* ordered MoVS1.5Te2.5 in P3m1: vdW-DF2 formation energy from the elements -0.42 eV/atom
* Hf6C in P-31m: DFT-LDA formation energy from the elements -0.25 eV/atom
* C2N2Te3 in Pnma: r²SCAN+rVV10 theoretical bandgap 1.69 eV
* LaHI2 in P6_3/mmc: DFT-LDA (remark: doubtful: it includes the strain energy of another functional's geometry) formation energy from the elements -1.63 eV/atom
* La2Ni3ZnSb4 in P-4m2, -0.5% uniaxial strain along [110]: AM05 theoretical bandgap 0.00 eV
* ordered Zr0.5Ti1.5Pt2InSb in C2: DFT (r2SCAN) theoretical bandgap 0.97 eV
* scheelite-type LuVO4 in I4_1/a: hybrid DFT (HSE06) theoretical minimum direct band gap 4.300 eV; vs experiment: LuVO4 (I41/amd): band gap 3.79 eV (normal-incidence reflectance maximum)
* AgPbTeF in P4/nmm: BEEF-vdW (remark: without LO-TO splitting) maximum zone-center phonon frequency (no LO-TO splitting) 213 cm-1
* MnRu5Co6 in Cmmm, on the lattice of MnFe5Co6: DFT (PBEsol) density of electronic states g(E) within roughly 0.4 eV on either side of the Fermi level 1.333 states/eV per atom, spin polarization near EF 1.77 %, largest atomic spin magnetic moment 0.888 μ_B
* PbAs in P-3m1: rev-vdW-DF2 mean atomic volume 30.3 Å³ per atom
* Nb2O5 in P-1: HSE06+D3 mean atomic volume 13.2 Å³ per atom; vs experiment: Nb2O5 (C2/c): volume 11.91 Å³/atom (diffraction)
* InAl7N2P6 in Pmm2: GFN1-xTB (tight binding) mean atomic volume 20.0 Å³ per atom
* ordered Cd0.8Zn0.2Se in I-4, -3.6% biaxial strain in the (001) plane: DFT (PBEsol) mean atomic volume 26.3 Å³ per atom
* wurtzite AlAs in P63mc, +2% uniaxial strain along [0001]: rVV10 theoretical bandgap 1.31 eV; vs experiment: unstrained AlAs (F-43m): band gap 2.16 eV (298 K)
* FeCo2PtN in P4/mmm, +2% biaxial strain in the (001) plane, other dimensions held: DFT (PBEsol) magnetic moment 1.21 Bohr magnetons per atom
* NbCrIr6 in P4/mmm: DFT (PBEsol) mean atomic volume 14.1 Å³ per atom
* C6H16ClN in P31c, at 1 GPa: rVV10 mean atomic volume 7.8 Å³ per atom; vs experiment: C6H16ClN (P31c) at ambient pressure: volume 8.60 Å³/atom (120 K, diffraction)
* Na2ScFeO4 in P2/m: optB88-vdW (remark: doubtful: it includes the strain energy of another functional's geometry) formation energy from the elements -2.52 eV/atom
* Nb2Sn3SSe9 in P3m1: DFT-LDA theoretical bandgap 0.00 eV
* CrAl3 in I4/mmm: DFT (PBEsol) (remark: not the ground state) magnetic moment 0.51 Bohr magnetons per atom
* MgGa6Al in P4/mmm, at 5 GPa: DFT (r2SCAN) mean atomic volume 16.3 Å³ per atom
* VMo3S7Se in P3m1, on the lattice of NbMo3S7Se: DFT (r2SCAN) magnetic moment 0.08 Bohr magnetons per atom
* Föppl-structure LiO, started as P63/mmc: DFT (r2SCAN) cell parameter a 3.105 angstrom, unit-cell edge length c 7.580 angstrom, mass per unit volume 2.408 g/cm^3, average nearest-neighbor distance 1.786 angstrom, shortest Li nearest-neighbor distance 1.950 angstrom; vs experiment: a = 3.142, c = 7.65 Å (experimental geometry quoted from Föppl), density 2.36 g/cm³ (given as specific gravity)
* Y2CuZn4Ga3 in P-4m2: PET-OMat-S (machine-learned potential) formation energy from the elements -0.40 eV/atom
* Mn5Fe2Ni7 in P4/mmm: hybrid DFT (HSE06) formation energy from the elements -0.34 eV/atom
* YPt2Sn in P6_3/mmc: DFT (r2SCAN) mean atomic volume 20.2 Å³ per atom
* C4Cl3CoO4Si in R3, at 3 GPa: PBEsol0 theoretical bandgap 6.02 eV
* AgNaIn2Te4 in I-42m, on the lattice of AgCuIn2Te4: vdW-DF-cx theoretical minimum direct band gap 0.463 eV
* C22H8NiO6S12 in P2_1/c: MACE-MPA-0+D3(BJ) (machine-learned potential) min. optical phonon freq. at Γ (imag. as negative) 10.79 cm-1
* wurtzite ZnTe in P63mc, -2% uniaxial strain along [11-20]: DFT-LDA electron band mass 0.09 m_0; vs experiment: unstrained ZnTe (F-43m): electron mass 0.12 m_e (average weighted mass)
* Sc2Te in P-3m1: r²SCAN+rVV10 mass per unit volume 4.613 g/cm^3, average nearest-neighbor distance 2.979 angstrom, cell parameter a 3.805 angstrom, unit-cell edge length c 18.73 angstrom, mean distance d_avg of the 6 nearest atoms from the Te site 2.903 angstrom
* CH4N2Se in Pnma: r²SCAN+D3(BJ) hole conductivity effective mass (directional harmonic mean) 1.119 m_0